Computed values

Calculations on N on the B site (N_B) (3-fold site) in orthorhombic MgCrFe₂B₄ [Pmmm] (1-in-16 replacement) with DFT-LDA (remark: doubtful: it includes the strain energy of another functional's geometry) yield a substitution energy of 3.57 eV. With MS-PBEl, we obtain for Zr on the W site (Zr_W) in hexagonal WC [P-6m2] (1-in-18 replacement) (remark: doubtful: it includes the strain energy of another functional's geometry) a substitution energy of 0.95 eV. Calculations on TiIr4Al5 [P4/mmm] with GGA-PBEsol yield a lowest optical phonon at the zone centre (negative if imaginary) of 61.78 cm⁻¹. With HSE, we obtain for Cu on the Rh site (Cu_Rh) in cubic Ti₅Rh₃ [Im-3m] (1-in-12 replacement) a density of states within about 0.4 eV of the Fermi level of 0.804 states/eV per atom. Calculations on a slab cut parallel to the (010) plane of Ba₂PtAuAl₄ (ca. 8 Å thick, in the ordered crystal's own setting, outermost Al sites occupied by Ga) with GAM yield a theoretical band gap of 0.00 eV. With r²SCAN, we obtain for a slab cut parallel to the (100) plane of BaAu₄As₂ (ca. 12 Å thick, in the ordered crystal's own setting, outermost Au sites occupied by Hg) a work function of 4.39 eV. Calculations on rhombohedral MgIn₂SnO₆ [R3] with rSCAN (remark: doubtful: it includes the strain energy of another functional's geometry) yield a formation energy of -2.08 eV/atom. Calculations on an atomically thin sheet of orthorhombic ordered GaSe₀.₅S₀.₅ [Pmn2₁] (2 layers thick) with rVV10 yield an ionization potential of 5.76 eV. Calculations on cubic Co₆BSnPb [F-43m] with rSCAN (remark: doubtful: it includes the strain energy of another functional's geometry) yield a formation energy of 0.20 eV/atom. With GGA-PBEsol, we obtain for trigonal PtNi₃Al₆ [P3m1] an elastic constant C33 of 299.9 GPa, an elastic constant C44 of 88.04 GPa, a Poisson's ratio (Hill average) of 0.258, a longitudinal speed of sound in a polycrystal of 6.434 km/s, a transverse speed of sound in a polycrystal of 3.676 km/s and an elastic Debye temperature of 503.1 K. Calculations on orthorhombic Cd₂HgTe₃ [Pmn2₁] with r²SCAN yield a formation energy of -0.44 eV/atom. Calculations on monoclinic Ag₈In₃ [C2/m] with MS0 yield a density of states within about 0.4 eV of the Fermi level of 0.268 states/eV per atom. Calculations on monoclinic ordered In₁.₅Ga₂.₅C₃ [Pm] with GGA-PBEsol yield a theoretical band gap of 0.00 eV. Calculations on the (100) tetragonal Ba₄Bi₂O surface [I4mm] (slab thickness = 5.2 Å) with HISS yield an ionization potential of 2.46 eV. Calculations on Sc on the Ca site (Sc_Ca) in tetragonal CaIrFeGe₂ [I-4m2] (1-in-5 replacement) with GGA-PBEsol (remark: doubtful) yield a substitution energy of 0.02 eV. With r²SCAN, we obtain for Au on the Rh site (Au_Rh) (4-fold site) in orthorhombic La₂Rh₃PtP₄ [C222] (1-in-9 replacement) (remark: doubtful: it includes the strain energy of another functional's geometry) a substitution energy of 0.71 eV. Calculations on an atomically thin sheet of hexagonal ordered GaTe₀.₅Se₀.₅ [P6₃mc] (3 layers thick) with GW (G₀W₀@r2SCAN) yield a theoretical smallest direct gap of 1.859 eV. Experiment gives GaTe0.5Se0.5 (alloy, monoclinic, C2/m) a band gap of 1.8 eV (nanostructure, photoluminescence). Calculations on the (010) monoclinic In₅N₂P₃ surface [Cm] (slab thickness = 5.8 Å) with optB88-vdW yield an ionization potential of 5.18 eV. With r²SCAN, we obtain for the (100) tetragonal YRu₂Ge₂ surface [I4/mmm] (slab thickness = 6.3 Å) a density of states within about 0.2 eV of the Fermi level of 0.666 states/eV per atom. With GGA-PBEsol, we obtain for a neutral vacant Se site (Vac_Se) (4-fold site) in a sheet of AgBSe₂ (32-atom supercell) (remark: doubtful) an electron affinity of 4.28 eV. With v2-sregTM, we obtain for hexagonal La₆In₂Sb [P-62m] a theoretical band gap of 0.00 eV. With r²SCAN, we obtain for tetragonal VNi₁₂Ga₃ [P4/mmm] (remark: doubtful) an elastic constant C44 of 137.6 GPa and a Poisson's ratio (Hill average) of 0.296. With HSE, we obtain for the (10-10) trigonal K₂AgVCl₆ surface [P-3m1] (slab thickness = 5.9 Å) an ionization potential of 6.32 eV. With r²SCAN, we obtain for Cu on the Pd site (Cu_Pd) (site 3 of 3) in orthorhombic PtPd₅GeSi₂ [Amm2] (1-in-20 replacement) a substitution energy of 0.80 eV.